At the r2SCAN+D4 level, trigonal In$_{2}$GaAs$_{3}$ (P3m1, trigonal) shows a volume of 26 Å³ per atom. According to PET-OMat-S (machine-learned potential), Fe9Ga2Ge (I4/mmm) has a volume of 12 Å³ per atom. At the LDA level, rhombohedral SnSi$_{4}$C$_{3}$Ge$_{2}$ (R3m, rhombohedral) (at 2 GPa) shows a volume of 15 Å³ per atom. According to MACE-MPA-0 (machine-learned potential), HfSnO4 (Pnc2) has a volume of 12 Å³ per atom. According to PBEsol, tetragonal SrCaHf$_{2}$O$_{6}$ (P4/mmm, tetragonal) has a volume of 14 Å³ per atom. According to PBE+D3(BJ), trigonal Nb$_{2}$W$_{2}$SSe$_{7}$ (P3m1, trigonal) has a volume of 20 Å³ per atom. At the CHGNet 0.3.0 (machine-learned potential) level, hexagonal Rb$_{3}$Sb shows a volume of 50 Å³ per atom. At the PET-OMat-S (machine-learned potential) level, tetragonal RbTcO$_{4}$ (I4$_{1}$/a, tetragonal) (at 3 GPa) shows a volume of 18 Å³ per atom. Measurements on RbTcO4 (I41/a) at ambient pressure find a volume of 18.70 Å³/atom (diffraction). At the r2SCAN level, cubic NaTaO3 (Pm-3m) shows a volume of 12 Å³ per atom. Experimentally, it has a volume of 12.15 Å³/atom (diffraction). At the SevenNet-l3i5 (machine-learned potential) level, monoclinic ZnSc$_{2}$Se$_{2}$Te$_{2}$ (C2, monoclinic) shows a volume of 33 Å³ per atom. According to SevenNet-l3i5 (machine-learned potential), fcc Co (+1% uniaxial strain along [111]) has a volume of 11 Å³ per atom. When unstrained Co (Fm-3m) is measured, the volume is 11.17 Å³/atom (diffraction). At the SevenNet-l3i5 (machine-learned potential) level, tetragonal Y$_{2}$ScAlN$_{4}$ (I4/mmm, tetragonal) shows a volume of 13 Å³ per atom. At the PBEsol level, tetragonal K$_{2}$AgF$_{4}$ (I4/mmm, tetragonal) (+1.5% biaxial strain in the (110) plane) shows a volume of 18 Å³ per atom. In experiments on unstrained K2AgF4 (Cmce), the volume is 17.95 Å³/atom (200 K, diffraction). According to LDA, alpha-GeTe (R3m, rhombohedral) has a volume of 26 Å³ per atom. Experiment gives GeTe (Fm-3m) a volume of 27.16 Å³/atom (diffraction). At the PET-OMat-S+D3(BJ) (machine-learned potential) level, demicheleite-(Cl) (BiSCl) (Pnma) shows a volume of 25 Å³ per atom. When it is measured, the volume is 25.33 Å³/atom (diffraction). According to Stillinger-Weber (force field), trigonal Cd$_{2}$Hg$_{2}$S$_{3}$Se (P3m1, trigonal) has a volume of 26 Å³ per atom. According to PET-OMAD-S (machine-learned potential), hexagonal HfSiC$_{2}$ (P6$_{3}$mc, hexagonal) (-0.75% biaxial strain in the (0001) plane) has a volume of 13 Å³ per atom. At the PBEsol level, BeMg3S3Se (R3m) shows a volume of 21 Å³ per atom. At the PBEsol level, tetragonal Cu$_{2}$ZnHfS$_{4}$ (I$\bar{4}$, tetragonal) (+2% uniaxial strain along [110]) shows a volume of 19 Å³ per atom. At the SevenNet-0 (machine-learned potential) level, Sr2HfRuO6 (I4/m) (biaxial ε∥ = +1%, (100) plane) shows a volume of 13 Å³ per atom. According to LDA, trigonal ScAl$_{2}$N$_{3}$ (P$\bar{3}$m1, trigonal) has a volume of 11 Å³ per atom. According to PBEsol, monoclinic SrSeO$_{3}$ (P2$_{1}$/m, monoclinic) has a volume of 15 Å³ per atom. In experiments on SrSeO3 (P21/m), the volume is 15.29 Å³/atom (295 K, diffraction). At the PET-OMat-S (machine-learned potential) level, orthorhombic CoNiGe$_{2}$ (Pmc2$_{1}$, orthorhombic) (-1.5% biaxial strain in the (100) plane) shows a volume of 13 Å³ per atom. According to PET-OMat-S (machine-learned potential), D019 Ti$_{3}$Ga (P6$_{3}$/mmc, hexagonal) (-1.5% biaxial strain in the (0001) plane) has a volume of 16 Å³ per atom. Experimentally, unstrained Ti3Ga (P63/mmc) has a volume of 16.54 Å³/atom (diffraction).